Computed values

Compound & Space group & System & Functional & Remark & Result & measured \\
\hline
Si₂SnGe & Cc & - & HSE06 & without LO-TO splitting & highest zone-center phonon frequency 493 cm⁻¹ & - \\
SbAlPAs & Cc & - & MACE-MPA-0 (machine-learned potential) & - & shear modulus (Hill average) 17.94 GPa; Young's modulus (Hill average) 46.89 GPa; Poisson's ratio (Hill average) 0.307; longitudinal speed of sound in a polycrystal 3.802 km/s; transverse speed of sound in a polycrystal 2.008 km/s; elastic Debye temperature 232.5 K & - \\
MoIr & P4/mmm & - & PET-MAD-S 1.6 (machine-learned potential) & - & lowest optical phonon at the zone centre (negative if imaginary) 125.9 cm⁻¹ & - \\
Mg₂Zn₂S₃Te & P3m1 & at 2 GPa & PBEsol & without LO-TO splitting & highest zone-center phonon frequency 404 cm⁻¹ & - \\
RbLaSTe & R3m & - & WC & - & hole mass (harmonic mean over directions) 0.568 m_e & - \\
Sr₂CN₂O & R3̄m & - & PBEsol & - & lowest optical phonon at the zone centre (negative if imaginary) 74.98 cm⁻¹; mean electronic relative permittivity 3.536; long-wavelength refractive index (mean over directions) 1.880; birefringence (extraordinary less ordinary index) 0.286 & - \\
NbAuPd & Cmme & - & optB88-vdW & - & density of states within about 0.2 eV of the Fermi level 0.640 states/eV per atom & - \\
BaAlAu₂Zn & I4̄m2 & - & r2SCAN & - & calculated band gap 0.00 eV & - \\
CsRbNa₂Se₂ & P4mm & - & PBEsol & - & long-wavelength refractive index (mean over directions) 2.032; birefringence (extraordinary less ordinary index) -0.007 & - \\
CaCu₂SiS₄ & I4̄2m & - & PBEsol & - & elastic constant C13 64.51 GPa; elastic constant C33 60.82 GPa; elastic constant C44 24.69 GPa; Poisson's ratio (Hill average) 0.392; longitudinal speed of sound in a polycrystal 5.088 km/s; transverse speed of sound in a polycrystal 2.144 km/s & - \\
YInGe₂O₇ & C2 & - & PBEsol & - & volume 13.4 Å³ per atom & - \\
TaW₂Ti & Imm2 & keeping the TaW₂Mo lattice & r2SCAN & - & density of states within about 0.2 eV of the Fermi level 0.859 states/eV per atom; mean Fermi velocity 4.387 10⁵ m/s & - \\
α-gallia & R3̄c & uniaxially strained by +3% along [11̄00] & PBEsol & - & volume 9.8 Å³ per atom & unstrained Ga2O3 (C2/m): volume = 10.44 Å³/atom (273 K, diffraction) \\
Ti₃AlC & Pm3̄m & -1.2% (001) biaxial strain & PET-MAD-S 1.6 (machine-learned potential) & - & energy relative to the unstrained cell 3.962 meV/atom; mean in-plane stress, positive in tension -3.751 GPa & - \\
Cs₂KInBrCl₃ & Pm & - & r2SCAN & - & volume 38.3 Å³ per atom & - \\
B2 RhAl & Pm-3m & -2% biaxial strain in the (111) plane & LDA & - & density of states within about 0.2 eV of the Fermi level 0.263 states/eV per atom; mean Fermi velocity 5.780 10⁵ m/s; energy relative to the unstrained cell 14.56 meV/atom; mean in-plane stress, positive in tension -9.173 GPa & - \\
calcium magnesium oxide (CaMgO₂) & Pmmn & - & HSE06+BSE & - & refractive index at 589 nm with excitons 1.954 & - \\
lithium metaborate (LiBO₂) & Cc & - & r2SCAN & - & static dielectric constant 4.9 & - \\
CsKO & R3m & - & PBEsol & - & mean electron effective mass 0.38 electron masses & - \\
CuCo₅ & P6̄2m & - & optB88-vdW & - & net magnetic moment 1.30 μB per atom & - \\
Ta2GaC & R3m & - & PBEsol & without LO-TO splitting & highest zone-center phonon frequency 679 cm⁻¹ & - \\
3R-niobium diselenide & R3m & +1% biaxial strain in (0001), no Poisson relaxation & LDA & - & calculated band gap 0.00 eV & unstrained NbSe2 (P63/mmc): band gap = 0 eV (a metal, no gap) \\
TiTeHI & R3m & keeping the TiSeHI lattice & r2SCAN+D3(BJ) & - & lowest optical phonon at the zone centre (negative if imaginary) 102.6 cm⁻¹ & - \\
Ba₂ZrGeO₆ & P4/mmm & - & r2SCAN & doubtful & hole mass (harmonic mean over directions) 1.290 m_e & - \\